At the r2SCAN meta-GGA level, Ca3HfZr2N6 [C2/m] shows a band gap pressure coefficient of -8.8 meV/GPa, a calculated band-gap deformation potential dE_g/d ln V of 1.56 eV, a calculated dE_g^dir/d ln V of 1.24 eV and a K of 177 GPa.

According to r2SCAN meta-GGA, Sr3Al2MoO9 [P-3m1, no. 164] has a band gap pressure coefficient of -6.2 meV/GPa, a calculated band-gap deformation potential dE_g/d ln V of 1.09 eV, a calculated dE_g^dir/d ln V of 1.07 eV and a K of 175 GPa.

At the r²SCAN+rVV10 level, defect chalcopyrite cadmium gallium selenide [I-4, no. 82] shows a band gap pressure coefficient of 50.4 meV/GPa, a calculated band-gap deformation potential dE_g/d ln V of -2.08 eV, a calculated dE_g^dir/d ln V of -2.08 eV and a K of 41.1 GPa. When it is measured, the bulk modulus is 41.5 GPa (experimental value quoted from Grzechnik et al.).

According to r²SCAN+rVV10, C4H12ORe [C2/c] has a band gap pressure coefficient of -48.5 meV/GPa, a calculated band-gap deformation potential dE_g/d ln V of 0.56 eV, a calculated dE_g^dir/d ln V of 0.41 eV, a normalized volume derivative of the magnetic moment, (V/M)(dM/dV) of 0.06 and a K of 11.5 GPa.

According to r²SCAN+rVV10, Al3AsSe3 [Cm, no. 8] has a band gap pressure coefficient of -26.6 meV/GPa, a calculated band-gap deformation potential dE_g/d ln V of 1.24 eV, a calculated dE_g^dir/d ln V of 1.22 eV and a K of 46.7 GPa.

According to r²SCAN+rVV10, 1T-TiS2 [P-3m1] has a band gap pressure coefficient of -56.5 meV/GPa, a calculated band-gap deformation potential dE_g/d ln V of 1.84 eV, a calculated dE_g^dir/d ln V of 0.46 eV and a K of 32.5 GPa. Experimentally, it has a bulk modulus of 45.9 GPa.

According to r2SCAN meta-GGA, Na3BN2 [P2_1/c, no. 14] has a band gap pressure coefficient of 78.8 meV/GPa, a calculated band-gap deformation potential dE_g/d ln V of -4.01 eV, a calculated dE_g^dir/d ln V of -4.04 eV and a K of 50.9 GPa.

At the r2SCAN meta-GGA level, Cu4NiSi2S7 [P1, no. 1] shows a band gap pressure coefficient of -9.4 meV/GPa, a calculated band-gap deformation potential dE_g/d ln V of 0.83 eV, a calculated dE_g^dir/d ln V of 0.52 eV, a normalized volume derivative of the magnetic moment, (V/M)(dM/dV) of 0.27 and a K of 88.3 GPa.

At the r2SCAN meta-GGA level, indium(I) tetrafluoroborate (InBF4) [Pnma, no. 62] shows a band gap pressure coefficient of -106 meV/GPa, a calculated band-gap deformation potential dE_g/d ln V of 1.93 eV, a calculated dE_g^dir/d ln V of 1.70 eV and a K of 18.2 GPa.

At the r²SCAN+rVV10 level, NaGdCl4 [P-1] shows a band gap pressure coefficient of 15.5 meV/GPa, a calculated band-gap deformation potential dE_g/d ln V of -0.37 eV, a calculated dE_g^dir/d ln V of -0.37 eV, a normalized volume derivative of the magnetic moment, (V/M)(dM/dV) of 0.00 and a K of 24.1 GPa.

At the r²SCAN+rVV10 level, Ba2CaIn2As4 [C2/m, no. 12] shows a band gap pressure coefficient of -13.7 meV/GPa, a calculated band-gap deformation potential dE_g/d ln V of 0.60 eV, a calculated dE_g^dir/d ln V of 1.65 eV and a K of 43.5 GPa.

According to r²SCAN+U, NdMn3V4O12 [R-3] (remark: 4f levels left out; 4f moments left out) has a band gap pressure coefficient of -3.2 meV/GPa, a calculated band-gap deformation potential dE_g/d ln V of 0.69 eV, a calculated dE_g^dir/d ln V of 0.54 eV, a normalized volume derivative of the magnetic moment, (V/M)(dM/dV) of 0.22 and a K of 216 GPa.

According to r²SCAN+U, MgMnP2O7 [C2, no. 5] has a band gap pressure coefficient of 5.3 meV/GPa, a calculated band-gap deformation potential dE_g/d ln V of -0.66 eV, a calculated dE_g^dir/d ln V of -0.67 eV, a normalized volume derivative of the magnetic moment, (V/M)(dM/dV) of 0.02 and a K of 124 GPa.

According to r2SCAN meta-GGA, monosodium phosphoramidate (NaPO3NH3) [P6_3, no. 173] has a band gap pressure coefficient of 121 meV/GPa, a calculated band-gap deformation potential dE_g/d ln V of -4.90 eV, a calculated dE_g^dir/d ln V of -4.90 eV and a K of 40.5 GPa.

According to r2SCAN meta-GGA, CaAgIrF6 [P-31c] has a band gap pressure coefficient of 8.5 meV/GPa, a calculated band-gap deformation potential dE_g/d ln V of -0.23 eV, a calculated dE_g^dir/d ln V of -0.23 eV and a K of 27.3 GPa.

At the r2SCAN meta-GGA level, YRhF7 [P2_1/c, no. 14] shows a band gap pressure coefficient of -10.5 meV/GPa, a calculated band-gap deformation potential dE_g/d ln V of 0.56 eV, a calculated dE_g^dir/d ln V of 0.67 eV, a normalized volume derivative of the magnetic moment, (V/M)(dM/dV) of 0.07 and a K of 53.2 GPa.

According to r²SCAN+U, A-type cerium(III) oxide has a band gap pressure coefficient of -27.2 meV/GPa, a calculated band-gap deformation potential dE_g/d ln V of 3.29 eV, a calculated dE_g^dir/d ln V of 3.29 eV, a normalized volume derivative of the magnetic moment, (V/M)(dM/dV) of 0.13 and a K of 121 GPa. In the lab, it shows a bulk modulus of 111 GPa (powder, high-pressure X-ray diffraction).

According to r²SCAN+rVV10, anti-Ruddlesden-Popper Ca4Sb2O [I4/mmm, no. 139] has a band gap pressure coefficient of -33.2 meV/GPa, a calculated band-gap deformation potential dE_g/d ln V of 1.83 eV, a calculated dE_g^dir/d ln V of 1.40 eV and a K of 55.2 GPa.

According to r2SCAN meta-GGA, Na2ZnSi2O6 [C2/c, no. 15] has a band gap pressure coefficient of 55.9 meV/GPa, a calculated band-gap deformation potential dE_g/d ln V of -4.12 eV, a calculated dE_g^dir/d ln V of -4.12 eV and a K of 73.7 GPa.

At the r²SCAN+rVV10 level, CsYSnBr6 [P312, no. 149] shows a band gap pressure coefficient of -598 meV/GPa, a calculated band-gap deformation potential dE_g/d ln V of 3.71 eV, a calculated dE_g^dir/d ln V of 3.71 eV and a K of 6.2 GPa.

At the r²SCAN+rVV10 level, Sn2OF2 [C2/m, no. 12] shows a band gap pressure coefficient of -179 meV/GPa, a calculated band-gap deformation potential dE_g/d ln V of 4.33 eV, a calculated dE_g^dir/d ln V of 4.06 eV and a K of 24.2 GPa.

According to r2SCAN meta-GGA, GdP5 [P21/m] has a band gap pressure coefficient of -21.9 meV/GPa, a calculated band-gap deformation potential dE_g/d ln V of 1.40 eV, a calculated dE_g^dir/d ln V of 2.51 eV, a normalized volume derivative of the magnetic moment, (V/M)(dM/dV) of 0.00 and a K of 63.7 GPa.

At the r²SCAN+rVV10 level, tetradymite-type Sb2Te2Se [R-3m] shows a band gap pressure coefficient of -144 meV/GPa, a calculated band-gap deformation potential dE_g/d ln V of 4.05 eV, a calculated dE_g^dir/d ln V of 4.05 eV and a K of 28.1 GPa. Experimentally, it has a bulk modulus of 44 GPa (powder, high-pressure X-ray diffraction).

According to r2SCAN meta-GGA, Sr2Pb2SmCu3O8 [P4/mmm, no. 123] (remark: 4f levels left out; 4f moments left out) has a band gap pressure coefficient of -1.8 meV/GPa, a calculated band-gap deformation potential dE_g/d ln V of 0.20 eV, a calculated dE_g^dir/d ln V of -3.13 eV, a normalized volume derivative of the magnetic moment, (V/M)(dM/dV) of 0.28 and a K of 112 GPa.

At the r2SCAN meta-GGA level, Ho3ScO6 [R-3, no. 148] (remark: 4f levels left out) shows a band gap pressure coefficient of 31.8 meV/GPa, a calculated band-gap deformation potential dE_g/d ln V of -5.21 eV, a calculated dE_g^dir/d ln V of -5.21 eV and a K of 164 GPa.

According to r2SCAN meta-GGA, LiMnAs [P4/nmm, no. 129] has a band gap pressure coefficient of -43.4 meV/GPa, a calculated band-gap deformation potential dE_g/d ln V of 2.08 eV, a calculated dE_g^dir/d ln V of 2.13 eV, a normalized volume derivative of the magnetic moment, (V/M)(dM/dV) of 0.29 and a K of 48.0 GPa.

At the r²SCAN+rVV10 level, C7H14Cl2N4O2Zn [P-1] shows a band gap pressure coefficient of -73.2 meV/GPa, a calculated band-gap deformation potential dE_g/d ln V of 0.82 eV, a calculated dE_g^dir/d ln V of 0.87 eV and a K of 11.2 GPa.

At the r²SCAN+rVV10 level, C8H10N4OS2 [P2_1, no. 4] shows a band gap pressure coefficient of -129 meV/GPa, a calculated band-gap deformation potential dE_g/d ln V of 1.63 eV, a calculated dE_g^dir/d ln V of 1.63 eV and a K of 12.6 GPa.

According to r2SCAN meta-GGA, CaRhRuO6 [P-31c, no. 163] has a band gap pressure coefficient of -11.0 meV/GPa, a calculated band-gap deformation potential dE_g/d ln V of 1.02 eV, a calculated dE_g^dir/d ln V of 0.83 eV, a normalized volume derivative of the magnetic moment, (V/M)(dM/dV) of 0.57 and a K of 92.8 GPa.

According to r2SCAN meta-GGA, NaCd2GaS4 [I-42m, no. 121] has a band gap pressure coefficient of 51.6 meV/GPa, a calculated band-gap deformation potential dE_g/d ln V of -2.50 eV, a calculated dE_g^dir/d ln V of -2.50 eV and a K of 48.5 GPa.

At the r2SCAN meta-GGA level, CsRuInH6 [P312, no. 149] shows a band gap pressure coefficient of 24.8 meV/GPa, a calculated band-gap deformation potential dE_g/d ln V of -0.93 eV, a calculated dE_g^dir/d ln V of -0.96 eV and a K of 37.3 GPa.

At the r2SCAN meta-GGA level, KAu(N3)4 [C2/c, no. 15] shows a band gap pressure coefficient of -58.4 meV/GPa, a calculated band-gap deformation potential dE_g/d ln V of 0.79 eV, a calculated dE_g^dir/d ln V of 0.38 eV and a K of 13.5 GPa.